Calculated properties

Formula; Symmetry; Case; Method; Remark; Highest Γ-point phonon frequency [cm⁻¹]; experiment
ZnHg3Te4; P-4m2; biaxially strained by +2.4% in the (001) plane; Stillinger-Weber (force field); without LO-TO splitting; 252; -
TiS2; P-3m1; on the lattice of ZrS2; optB88-vdW; without LO-TO splitting; 287; -
trigonal Te; P3121; +1% biaxial strain in the (0001) plane; PBEsol+D3(BJ); without LO-TO splitting; 128; unstrained Te (P3221): highest zone-centre phonon = 141 cm⁻¹ (Raman at room temperature)
MoSeTe; R3m; biaxially strained by +2.4% in the (0001) plane; PET-OMat-S+D3(BJ) (machine-learned potential); without LO-TO splitting; 309; -
SnZrMg2O6; Fm-3m; -; MACE-MPA-0 (machine-learned potential); without LO-TO splitting; 872; -
InCd2Ag4Pd; R-3m; -; MACE-MPA-0 (machine-learned potential); without LO-TO splitting; 134; -
NaAsNBr; R3m; -; PET-MAD-S 1.6 (machine-learned potential); without LO-TO splitting; 447; -
SnPbAu4P4; Amm2; -; PET-OMat-S (machine-learned potential); without LO-TO splitting; 485; -